Calculated properties

Ni4N (space group Pm-3m)
functional: DFT-PBEsol
volume: 9.9 Å³/atom

LiSrMn2F8 (space group I422)
functional: PBE+U
volume: 13.5 Å³/atom

PtPd2 (space group I4/mmm), +1% uniaxial deformation along [100]
functional: EAM (force field)
volume: 14.7 Å³/atom

LaYTa2O8 (space group C2)
functional: DFT-PBEsol
volume: 12.8 Å³/atom

platinum disulfide (space group P-3m1)
functional: rev-vdW-DF2
volume: 18.4 Å³/atom
measured: volume = 18.26 Å³/atom (diffraction)

spinel cobalt chromite (space group Fd-3m), (001)-plane biaxial strain: -1.6%
functional: DFT-PBEsol
volume: 10.1 Å³/atom
measured: unstrained CoCr2O4 (Fd-3m): volume = 10.34 Å³/atom (diffraction)

CdSnS2 (space group P4mm), at 2 gigapascals
functional: rev-vdW-DF2
volume: 22.4 Å³/atom

AlB3As4 (space group Imm2)
functional: PBE+D3(BJ)
volume: 19.0 Å³/atom